Simulation summary

We ran SevenNet-0 (machine-learned potential) on GaInO3 in R3c and found that its formation enthalpy is -1.70 eV per atom.

We ran DFT (PBE) on a neutral Ta vacancy in TaAl in R-3m (32-atom cell) and found that its average nearest-neighbor outward relaxation at the defect site is 0.000 Å and its largest displacement magnitude among host-lattice atoms is 0.057 Å.

We ran HSE06@PBE on the (0 0 1) facet of alpha-cristobalite germanium oxide in P4_12_12 (9.0 Å thick film) and found that its electron affinity (EA) is 5.32 eV.

We ran LAK on Ti3Sr2BaO9 in P-3m1 and found that its directional harmonic mean hole mass ⟨1/m_h*⟩⁻¹ is 1.186 m_0.

We ran DFT (PBE) on the (11-20) surface of TaSi3C4 in P3m1 (7.8 Å film) (remark: doubtful: it includes the strain energy of another functional's geometry) and found that its γ_surf is 2.16 J m⁻².

We ran vdW-DF-cx on the (11-20) facet of SnMgAs2 in R3m (4.3 Å thick film) and found that its ionization potential (IP) is 5.48 eV.

We ran DFT-LDA on Pt2CoFe9 in P2/m (remark: doubtful: it includes the strain energy of another functional's geometry) and found that its formation enthalpy is 0.06 eV per atom.

We ran r2SCAN meta-GGA on the (11-20) surface of GeSi3C3Sn in R3m (5.0 Å film) and found that its work function is 4.66 eV.

We ran SevenNet-0 (machine-learned potential) on the (11-20) facet of ordered Ga0.5Al0.5As0.5Sb0.5 in P3m1 (8.5 Å thick film) and found that its γ_surf is 0.38 J m⁻².

We ran HSE06@PBE on a neutral P-on-Al antisite (site 2 of 3) in Ga2Al3P4As in Cm (30-atom cell) and found that its calculated largest energy gap near the Fermi level is 1.190 eV and its calculated ε(lowest unoccupied) − ε(highest occupied) is 0.523 eV.

When V_Te^0 (next to 2 Hg and 2 Zn) in ordered Hg0.25Zn0.75Se0.5Te0.5 in Pmm2 (32-atom cell, μ_i = μ_i(pure element)) is calculated with SCAN (remark: doubtful: it includes the strain energy of another functional's geometry), the E_form is 1.29 eV.

When the (11-20) facet of NaSbSSe in R3m (8.1 Å thick film) is calculated with PET-OMat-S (machine-learned potential), the γ_surf is 0.16 J m⁻².

When the (11-20) facet of AlZnScO4 in R3m (8.0 Å thick film) is calculated with DFT (PBE) (remark: doubtful: it includes the strain energy of another functional's geometry), the γ_surf is 1.26 J m⁻².

When V_F^0 (site 6 of 8) in Co3Li4OF8 in Cm (48-atom supercell) is calculated with DFT (PBEsol), the net spin magnetization integrated over the cell is 26 μ_B and the maximum local spin moment is 2.539 μ_B.

We ran rev-vdW-DF2 on selenium disulphide in C2 (remark: doubtful) and found that its electron effective mass m* is 0.35 m_0.

We ran rSCAN on the (11-20) surface of BiSb in R3m (6.7 Å film) and found that its ionization potential (IP) is 4.64 eV.

When Zn substituting for Pt (site 1 of 2) in Fe3Pt4Ni5 in Pmmm (12.5% Zn) is calculated with DFT-LDA, the electronic DOS in a window of about ±0.4 eV centered on the Fermi energy is 0.989 states/eV per atom, the degree of spin polarisation around E_F is -54.97 %, the net spin magnetization integrated over the cell is 26.68 μ_B and the maximum local spin moment is 3.051 μ_B.

We ran HSE06@PBE on ordered In0.5Ga0.5S in P6_3mc and found that its calculated energy band gap is 1.78 eV.

When the (0 0 1) facet of B20 SnRh (10.2 Å thick film) is calculated with optB88-vdW, the work function is 4.62 eV.

When Zn_Al (site 3 of 4) in Al4BAs4Sb in Cm (with 25% zinc) is calculated with r2SCAN meta-GGA, the a is 20.88 Å, the lattice parameter b is 3.780 Å, the unit-cell edge length c is 5.747 Å, the mean dopant–neighbour distance over the 4 closest atoms is 2.454 Å and the atomic volume change ΔΩ/Ω_0 is -1.427 %.

When P substituting for S in 2H-MoS2 in P63/mmc (under +1% of biaxial strain in the (0001) plane, 1 in 16) is calculated with r2SCAN meta-GGA, the calculated largest energy gap near the Fermi level is 0.408 eV and the calculated ε(lowest unoccupied) − ε(highest occupied) is 0.000 eV.

We ran DFT (PBEsol) on Ge_Si (site 1 of 4) in PtTi2ZrSi4 in Pm (site fraction 1/16) and found that its electronic DOS in a window of about ±0.4 eV centered on the Fermi energy is 0.597 states/eV per atom.

We ran DFT (PBEsol) on ordered In0.125Ga0.75Al0.125N in Pm and found that its a is 5.225 Å, its lattice parameter b is 3.210 Å and its unit-cell edge length c is 11.18 Å.

We ran HSE06 hybrid DFT on rhombohedral Al4C3 in R-3m and found that its calculated direct band gap is 2.934 eV.

When the (0 0 1) facet of tetragonal γ-lithium metaaluminate (9.4 Å thick film) is calculated with PBE+D3 (remark: doubtful: it includes the strain energy of another functional's geometry), the γ_surf is 1.93 J m⁻².

When V_Y^0 in Co3YB2 in P6/mmm (36-atom cell, μ_i = μ_i(pure element)) is calculated with DFT (PBE), the E_form is 3.61 eV.

We ran SCAN on common salt (remark: doubtful: it includes the strain energy of another functional's geometry) and found that its formation enthalpy is -2.10 eV per atom. Measurements on it find a formation enthalpy of -411 kJ/mol (298 K, thermochemical table).

When GeBiSbTe4 in R3m is calculated with optB86b-vdW, the directional harmonic mean hole mass ⟨1/m_h*⟩⁻¹ is 0.132 m_0.

We ran DFT-LDA on H4MnO2Cl2 in C2/m (remark: doubtful: it includes the strain energy of another functional's geometry) and found that its formation enthalpy is -1.17 eV per atom. Measurements on it find a formation enthalpy of -261 kcal/mol, or -1.258 eV/atom (298 K).

We ran r2SCAN meta-GGA on ordered Ba0.5Sr0.5MnO3 in P-6m2 (remark: not the ground state; doubtful: it includes the strain energy of another functional's geometry) and found that its energy of mixing ΔE_mix (reference states: BaMnO3 and SrMnO3, both in space group P63/mmc) is 12.99 meV/atom.

When the (110) surface of bcc Fe in Im-3m (8.0 Å film) is calculated with BLYP, the γ_surf is 1.95 J m⁻². As measured, Fe (Im-3m) has a mean surface energy of 2.475 J/m² (extrapolated to 0 K, from the liquid's surface tension).

We ran DFT-LDA on a (0001) slab of SnCu3 (roughly 9 Å in thickness, outermost Sn sites occupied by Ga) (remark: doubtful) and found that its electronic DOS in a window of about ±0.2 eV centered on the Fermi energy is 0.447 states/eV per atom.